First-principles data

Q: What does DFT (PBEsol) give for the Sc6IrCo5 (010) surface [Cmmm, #65] (19.7 Å thick)?
A: The workfunction is 3.93 eV.

Q: What does HSE12 give for a (11-20) film of ScCu4P2 (about 8 Å thick (on the ordered crystal's own axes), with Co for the outermost Cu) (remark: doubtful: this k-mesh is coarse for a metal)?
A: The workfunction is 3.93 eV.

Task: estimate the optB88-vdW result for the beta-LiSn (001) surface (4.3 Å thick).
Answer: workfunction 3.83 eV

Q: What does r2SCAN+SOC give for the Hf6PdGa2 (10-10) surface [P-62m, #189] (6.7 Å thick)?
A: The workfunction is 4.12 eV.

Task: estimate the WC result for the (110) surface of HfPdCu [I4mm] (14.3 Å film).
Answer: workfunction 4.43 eV

Q: What does BLYP give for the (110) surface of SrPt2In2 [C2/m] (12.1 Å film)?
A: The workfunction is 3.85 eV.

Q: What does SG4 give for a (100) film of AuCu2Zn (about 8 Å thick, with Hg for the outermost Au)?
A: The workfunction is 4.39 eV.

Task: estimate the HISS result for the Fe3Co2Ni (11-20) surface [P3m1, #156] (7.3 Å thick) (remark: not the ground state).
Answer: workfunction 3.96 eV

Q: What does DFT (r2SCAN) give for the CaLa4N4 (100) surface [I4/m, #87] (8.2 Å thick)?
A: The workfunction is 1.94 eV.

Task: estimate the DFT (PBEsol) result for the (100) surface of MoCr3Rh4 [I4/mmm] (3.7 Å film) (remark: not the ground state).
Answer: workfunction 4.79 eV

Q: What does HISS give for the Ti5NbIr6 (001) surface [Immm, #71] (12.2 Å thick)?
A: The workfunction is 4.55 eV.

In experiments on Ru (P63/mmc), the work function is 5.4 eV ((0001) face).
Task: estimate the DFT (PBEsol) result for the Ru (0001) surface [R-3m, #166] (4.3 Å thick).
Answer: workfunction 5.15 eV

Task: estimate the DFT (PBEsol) result for the U2Ir2Sn (100) surface [P4/mbm, #127] (11.4 Å thick).
Answer: workfunction 3.29 eV

Task: estimate the TASK result for a 2D sheet of TaTe3 [P21/m, #11] (2 ML).
Answer: workfunction 4.25 eV

Task: estimate the r2SCAN+SOC result for the (110) surface of Mg2TaPt3 [P4/mmm] (8.1 Å film).
Answer: workfunction 4.46 eV

Q: What does r2SCAN+SOC give for the (100) surface of HfAu5 [C2/m] (8.8 Å film)?
A: The workfunction is 4.93 eV.